Simulation summary

When CsKNb2O6 (P4/mmm) is calculated with r²SCAN0, the computed band gap is 3.54 eV.
When BAs (boron monoarsenide) (Fmm2, No. 42) is calculated with LDA (remark: without LO-TO splitting), the top optical phonon is 843 cm-1. Experiment gives BAs (zinc blende, F-43m) a highest zone-centre phonon of 697.7 cm⁻¹ (single crystal, Raman spectroscopy).
We ran vdW-DF-cx on WMn (Cmmm) and found that its density of states at the Fermi level is 0.849 states/eV per atom, its mean Fermi velocity is 4.531 10⁵ m/s, its spin polarisation near the Fermi level is 39.11 % and its largest spin moment on one atom is 1.411 μB.
When TiPO4 (Cmcm) is calculated with r2SCAN (remark: doubtful), the density of states within about 0.4 eV of the Fermi level is 0.214 states/eV per atom.
We ran PBEsol on InBiNi2O6 (R3) (remark: without LO-TO splitting) and found that its top optical phonon is 528 cm-1.
When Li2AuSn (F-43m) (at 5 GPa) is calculated with r2SCAN (remark: doubtful), the lowest optical phonon at the zone centre (negative if imaginary) is 131.9 cm⁻¹.
We ran HSE06@PBE on a sheet of WMoS4 and found that its electron affinity is 3.61 eV.
We ran r2SCAN on TiHfSe4 (P-3m1) (remark: doubtful: the gap is so narrow that the bands may be crossed or inverted) and found that its computed smallest direct gap is 0.333 eV.
We ran WC on Hg2SSe (R-3m, No. 166) and found that its density of states within about 0.2 eV of the Fermi level is 0.430 states/eV per atom, its mean Fermi velocity is 5.232 10⁵ m/s, its shear modulus (Hill average) is 26.50 GPa, its Young's modulus (Hill average) is 72.21 GPa, its elastic constant C33 is 113.7 GPa and its elastic constant C44 is 34.10 GPa.
When InGaP2 (P3m1, No. 156) is calculated with MACE-MPA-0 (machine-learned potential), the volume is 23.8 Å³/atom.
When Ca3Hf3Si2C2 (P-4m2, No. 115) is calculated with r2SCAN, the volume is 19.4 Å³/atom.
When NiFeGaO4 (Imma, No. 74) is calculated with r2SCAN, the net moment is 0.43 μB/atom.
We ran PBE on Li6CSe (P-6m2, No. 187) and found that its energy of formation is -0.26 eV/atom.
We ran PBEsol on InGaAs2 (P3m1, No. 156) (remark: without LO-TO splitting) and found that its top optical phonon is 249 cm-1.
We ran r2SCAN on BaReSbBi (I4/mmm, No. 139) and found that its computed band gap is 0.00 eV.
We ran PBE+U on Gd2Au2Cu4As5 (I4/mmm, No. 139) and found that its net moment is 1.09 μB/atom.
When ZrSi3O8 (Fmm2) (+3% biaxial strain in the (100) plane) is calculated with GLLB-SC, the mean electron mass is 1.20 m_e.
When Be (beryllium) (P6_3/mmc, No. 194) (under an applied pressure of 12 GPa) is calculated with PET-OMAD-S (machine-learned potential) (remark: without LO-TO splitting), the top optical phonon is 786 cm-1.
We ran PBEsol on Pb2BiTaO6 (Amm2, No. 38) and found that its density is 9.012 g/cm³, its mean distance to the nearest neighbour is 2.066 Å, its lattice constant a is 8.059 Å, its lattice constant b is 6.339 Å, its lattice constant c is 6.495 Å and its mean distance from the Bi site to its 6 nearest neighbours is 2.317 Å.
We ran HSE06@PBE on calcite-type cadmium(II) carbonate (ε_biax = +4.5% in the (0001) plane, all other strains zero) and found that its computed band gap is 3.99 eV.
When Al2PBi (R3m, No. 160) (ε_biax = +0.75% in the (11-20) plane) is calculated with PBE, the density of states within about 0.2 eV of the Fermi level is 0.055 states/eV per atom, the energy relative to the unstrained cell is 1.011 meV/atom and the mean in-plane stress, positive in tension is 0.818 GPa.
When CdZn2O3 (I-4m2, No. 119) (ε_biax = -0.75% in the (001) plane) is calculated with LDA, the volume is 12.4 Å³/atom.
When LaCuOSe (P4/nmm) (+1% biaxial strain in the (001) plane) is calculated with PBE, the volume is 18.5 Å³/atom. In the lab, unstrained LaCuOSe (P4/nmm) shows a volume of 18.19 Å³/atom (diffraction).
We ran MACE-MPA-0 (machine-learned potential) on tetragonal platinum monosulfide (ε_biax = +3% in the (100) plane) and found that its energy relative to the unstrained cell is 24.14 meV/atom and its mean in-plane stress, positive in tension is 6.529 GPa.
When ZrTiPt2Si4 (Pm, No. 6) (ε_biax = -0.75% in the (010) plane) is calculated with PET-MAD-S 1.6 (machine-learned potential), the volume is 15.0 Å³/atom.
We ran PBEsol on Cd4SSe2Te (Pmm2, No. 25) and found that its density is 5.543 g/cm³, its mean distance to the nearest neighbour is 2.627 Å, its lattice constant a is 4.343 Å, its lattice constant b is 4.344 Å, its lattice constant c is 12.19 Å and its mean distance from the Cd site to its 4 nearest neighbours is 2.655 Å.
We ran HSEsol on B3AsSb2 (P3m1, No. 156) and found that its computed smallest direct gap is 1.127 eV.
We ran r2SCAN on brunogeierite (GeFe2O4) and found that its density of states within about 0.4 eV of the Fermi level is 0.356 states/eV per atom, its spin polarisation near the Fermi level is -98.52 % and its largest spin moment on one atom is 3.463 μB. In the lab, it shows an ordered moment of 4.05 μB (for Fe, 1.8 K, neutron powder diffraction).
We ran rSCAN on NiSb (nickel monoantimonide) (F-43m, No. 216) and found that its density of states within about 0.2 eV of the Fermi level is 0.792 states/eV per atom, its mean Fermi velocity is 7.197 10⁵ m/s and its energy relative to the P63/mmc structure is 472.2 meV/atom.
We ran r2SCAN on ReNiP (Pnma, No. 62) (in the MnNiP lattice) and found that its density of states within about 0.4 eV of the Fermi level is 0.630 states/eV per atom.
When CrNb3S6 (P6_322, No. 182) (ε_biax = +1% in the (10-10) plane) is calculated with PBEsol, the lattice constant c is 12.00 Å, the density is 5.095 g/cm³, the mean distance to the nearest neighbour is 2.404 Å, the shortest distance from S to its first shell of neighbours is 2.378 Å, the longest distance from S to its first shell of neighbours is 2.494 Å and the strain normal to the (10-10) plane is -0.428 %. Experimentally, unstrained CrNb3S6 (hexagonal Nb3CoS6 type, P6322) has a = 5.741, c = 12.101 Å (powder x-ray diffraction).
We ran PBE on Mo2S3Se (P-3m1, No. 164) (remark: doubtful: it includes the strain energy of another functional's geometry) and found that its energy of formation is -0.86 eV/atom.